Computed values

With r2SCAN+U, we obtain for CuZnTa<sub>2</sub>O<sub>7</sub> in Pc a ΔH<sub>f</sub> of -2.48 eV/atom.
Calculations on YGa in Cmcm with r2SCAN meta-GGA yield a ΔH<sub>f</sub> of -0.76 eV/atom. When it is measured, the formation enthalpy is -140 kJ/mol (powder, high-temperature direct synthesis calorimetry).
Calculations on Au<sub>2</sub>SnSb in P6<sub>3</sub>/mmc with r2SCAN meta-GGA yield a ΔH<sub>f</sub> of -0.06 eV/atom.
Calculations on PdPtSi in P-62m with r2SCAN meta-GGA yield a ΔH<sub>f</sub> of -0.73 eV/atom.